First-principles data

HSE06+D3(BJ)-ATM predicts that monoclinic Mo3S2Se6W (Cm) (-4.5% biaxial strain parallel to (100)) has a calculated smallest valence-to-conduction band gap at the same k-point of 1.604 eV. PBEsol gives hexagonal trititanium aluminide (P6_3/mmc) a mean atomic volume of 16.1 Å3/atom. In experiments on it, the volume is 16.72 Å³/atom (300 K, diffraction). PBEsol gives rhombohedral CuMn2NiSb2 (R3m) a net magnetic moment μ of 1.42 μB/atom. PBEsol gives α-zirconium a lowest Γ-point phonon frequency excluding acoustic modes (imaginary reported as negative) of 68.97 cm-1. HSE06@PBE predicts that thenardite (Na2SO4) (Fddd) (+3% biaxial strain in the (001) plane) has a calculated smallest valence-to-conduction band gap at the same k-point of 6.924 eV. PBE0 gives B1 scandium nitride (remark: doubtful: the step to a band edge, which was taken from another method's bands, may not hold here) a calculated smallest valence-to-conduction band gap at the same k-point of 2.680 eV. Measurements on it find a smallest direct gap of 2.1 eV (rock-salt). PBEsol+D3 gives an ultrathin sheet of ordered Ge0.5Sn0.5I2 (+1.5% in-plane biaxial strain) an electron band mass of 0.26 m₀. mBJ predicts that monoclinic AlBGa2N4 (Pm) has a calculated smallest valence-to-conduction band gap at the same k-point of 3.978 eV. PET-OMat-S+D3(BJ) (machine-learned potential) gives tetragonal Ba3O9Sn2Zr (P4/mmm) (+0.5% strain applied along the [001] axis) a strain energy per atom of 0.262 meV per atom and a uniaxial stress (tension positive) of 1.153 GPa. r2SCAN predicts that trigonal AlIn2N3 (P-3m1) (pressure: 8 GPa) has a mean atomic volume of 10.8 Å3/atom. r2SCAN gives trigonal Cd2Mn2SeTe3 (P3m1) a mean atomic volume of 25.5 Å3/atom. PBE predicts that Mn3Ru3In2C2 (Pmmm) (remark: not the ground state; doubtful: it includes the strain energy of another functional's geometry) has a relative energy E_rel (reference: P-4m2 ordering) of -24.55 meV per atom. PBEsol gives trigonal Al3N2Sb (P3m1) a crystal density of 4.302 g/cm³, a ⟨dNN⟩ of 2.039 Å, a cell length a of 3.097 Å, a lattice constant c of 10.72 Å and an average distance from the N site to its 4 nearest neighbors of 1.895 Å. PBE+U gives tetragonal Cu2F8HfMn (I-4) a net magnetic moment μ of 0.42 μB/atom. PBEsol gives tetragonal KLaO6Zr2 (P4/mmm) (remark: doubtful) a harmonic mean of the directional hole effective masses of 1.583 m₀. PBE predicts that tetragonal BaHf4O12PbSr2 (I4/mmm) (+1% biaxial strain in (001), no Poisson relaxation) (remark: doubtful) has a harmonic mean of the directional hole effective masses of 1.449 m₀. LDA predicts that rhombohedral aluminum oxide (R3m) (remark: doubtful: it includes the strain energy of another functional's geometry) has an energy relative to the Pna21 phase of 72.51 meV per atom. CHGNet 0.3.0 (machine-learned potential) gives monoclinic N3Nb2V (Cm) (+2% strain applied along the [001] axis) a strain energy per atom of 1.552 meV per atom and a uniaxial stress (tension positive) of 2.389 GPa. rVV10 predicts that hexagonal TaTe4W (P-6m2) has a mean atomic volume of 27.4 Å3/atom. PBE0@PBE predicts that Ge4S3Se (Imm2) has a calculated energy band gap of 1.35 eV. PET-MAD-S 1.6 (machine-learned potential) gives monoclinic ordered W0.5Mo0.5O3 (P2_1) (-0.75% strain applied along the [010] axis) a strain energy per atom of 0.846 meV per atom and a uniaxial stress (tension positive) of -0.648 GPa. HSE06 gives rhombohedral ordered Cd0.5Zn0.5O (R3m) a calculated energy band gap of 1.42 eV. MACE-MPA-0 (machine-learned potential) gives CaSrO4 (I422) an elastic modulus C44 of 16.20 GPa and a ν (Hill average) of 0.349. PBEsol gives tetragonal aluminium phosphate (P-42_1m) a mean atomic volume of 8.1 Å3/atom. When AlPO4 (P3121) is measured, the volume is 12.89 Å³/atom (diffraction).